Calculated properties

ZnCdCaO3 (P3m1) (-3% (0001) biaxial strain) was studied in SevenNet-l3i5 (machine-learned potential), where its energy relative to the unstrained cell equals 10.69 meV/atom and its mean in-plane stress, positive in tension equals -3.761 GPa.

Within PET-OMat-S+D3(BJ) (machine-learned potential), pyrite-type magnesium ditelluride (-1.5% (111) biaxial strain) (remark: without LO-TO splitting) is found to have a highest zone-center phonon of 246 cm⁻¹.

A two-dimensional (2D) nanosheet of lead selenide was studied in PBE, where its mean in-plane Young's modulus of the sheet equals 47.72 N/m.

ordered HgS0.5Se0.25Te0.25 (P3m1) (ordered P3m1 structure with 30% unlike-atom pairs) was studied in PBE0 (remark: doubtful: it includes the strain energy of another functional's geometry), where its energy relative to the P3m1 order with 40% unlike pairs equals -0.285 meV/atom.

Ta2NbSi6 (C222) was studied in MACE-MPA-0 (machine-learned potential), where its formation energy equals -0.51 eV per atom.

Experiment gives InSe (gamma (layered), R3m) a highest zone-centre phonon of 227 cm⁻¹ (Raman). Within LDA, monoclinic indium monoselenide (remark: without LO-TO splitting) is found to have a highest zone-center phonon of 218 cm⁻¹.

In the lab, SiC (3-layer polytype, F-43m) shows a highest zone-centre phonon of 795 cm⁻¹ (Raman). Within PBEsol, 4H-silicon carbide (P63mc (form 1) before relaxation) (remark: without LO-TO splitting) is found to have a highest zone-center phonon of 906 cm⁻¹.

Within PET-MAD-S 1.6 (machine-learned potential), ZrTa2C3 (C2/m) (C2/m order with 50% unlike pairs) is found to have a volume of 11.7 Å³ per atom.

ordered PbZr0.5Ti0.5O3 (Pmm2) (-1% (001) biaxial strain) was studied in PBEsol, where its longest distance from Pb to its first shell of neighbours equals 2.875 Å and its strain normal to the (001) plane equals 1.851 %.

In the lab, CdTe (F-43m) shows a shear modulus of 14.2 GPa. In the lab, CdTe (phase not stated) shows a Young's modulus of 35.9 GPa (polycrystal, 77 K, hot-pressed Irtran). hexagonal cadmium telluride was studied in r²SCAN, where its shear modulus (Hill average) equals 13.69 GPa, its Young's modulus (Hill average) equals 36.88 GPa, its elastic constant C11 equals 59.42 GPa, its elastic constant C12 equals 32.89 GPa and its elastic constant C13 equals 26.65 GPa.

Sn2LaKO6 (P4/mmm) was studied in r²SCAN, where its volume equals 13.4 Å³ per atom.

Within MACE-MPA-0 (machine-learned potential), TaNb2VC4 (R3m) (uniaxial strain ε = +1% along [0001]) is found to have an energy relative to the unstrained cell of 1.269 meV/atom and a uniaxial stress, positive in tension of 3.763 GPa.

As measured, SnSe (Pnma) has a band gap of 0.9 eV (indirect). β-tin monoselenide (Cmcm) was studied in r²SCAN+rVV10 (remark: doubtful), where its calculated band gap equals 0.41 eV.

Ga2ScYN4 (I-4) was studied in PET-OMat-S+D3(BJ) (machine-learned potential), where its formation energy equals -1.06 eV per atom.

Within PET-OMat-S (machine-learned potential), WLa2MgO6 (R-3) is found to have a volume of 13.1 Å³ per atom.

Within PBE+D3(BJ), VPtTe4 (C2/m) (-2.25% uniaxial strain along [001]) is found to have a density of states within about 0.2 eV of the Fermi level of 0.581 states/eV per atom, a spin polarisation near the Fermi level of 45.65 %, a largest spin moment on one atom of 1.460 μB, an energy relative to the unstrained cell of 2.220 meV/atom and a uniaxial stress, positive in tension of -1.159 GPa.

Co6WNb (P-6m2) was studied in PBE (remark: doubtful), where its magnetic moment equals 0.25 μB per atom.

ordered Zr0.25Ti0.75O2 (Cmmm) was studied in PBE, where its calculated smallest direct gap equals 2.071 eV.

Within r²SCAN, Al4Sr (I4/mmm) (-0.8% (100) biaxial strain) (remark: without LO-TO splitting) is found to have a highest zone-center phonon of 379 cm⁻¹.

Within revTPSS, PTO (Pm-3m) (with the lattice vectors of PbZrO3) (remark: doubtful) is found to have an electron effective mass of 0.77 electron masses.

AlGa4InP6 (R3) was studied in MACE-MPA-0 (machine-learned potential) (remark: without LO-TO splitting), where its highest zone-center phonon equals 406 cm⁻¹.

CdHgZnS3 (P3m1) was studied in Stillinger-Weber (force field), where its shear modulus (Hill average) equals 32.72 GPa, its Young's modulus (Hill average) equals 85.97 GPa, its elastic constant C11 equals 127.5 GPa, its elastic constant C12 equals 53.30 GPa, its elastic constant C13 equals 50.86 GPa and its elastic constant C33 equals 127.7 GPa.

Experiment gives PbS0.5Se0.5 (alloy, Fm-3m) a band gap of 0.33 eV (300 K). ordered PbS0.5Se0.5 (P4/nmm) was studied in rev-vdW-DF2, where its calculated band gap equals 0.33 eV.

Within PET-MAD-S 1.6 (machine-learned potential), In2Al4N5P (P3m1) (-0.5% biaxial strain in the (0001) plane) is found to have a volume of 13.3 Å³ per atom.

Within PBEsol, HfZrSe4 (Pc) is found to have a volume of 22.5 Å³ per atom.

ordered MnSe0.5Te0.5 (P2/m) (uniaxial strain ε = -1.5% along [001]) was studied in PBE, where its largest spin moment on one atom equals 4.050 μB, its energy relative to the unstrained cell equals 1.945 meV/atom and its uniaxial stress, positive in tension equals -1.680 GPa.

Within revPBE, ordered ZnS0.5Te0.5 (P3m1) is found to have an electron effective mass of 0.15 electron masses.

Within r²SCAN, MnCuCs3O4 (Cmcm) is found to have a calculated gap between filled and empty bands at the mesh's k-points, which can be wider than the band gap (0 if under 0.1 eV) of 1.13 eV.

Ag5In3O4 (C2/m) was studied in MACE-MPA-0 (machine-learned potential), where its volume equals 19.6 Å³ per atom.

Within MACE-MPA-0 (machine-learned potential), Ga6Ir6Mg (P6/mmm) is found to have a volume of 16.1 Å³ per atom.

Within PBE, MnKO2 (I-42d) is found to have a volume of 15.1 Å³ per atom.

Within PBEsol, ScSi2TaO8 (I-4m2) (+0.75% biaxial strain in the (110) plane) (remark: without LO-TO splitting) is found to have a highest zone-center phonon of 1019 cm⁻¹.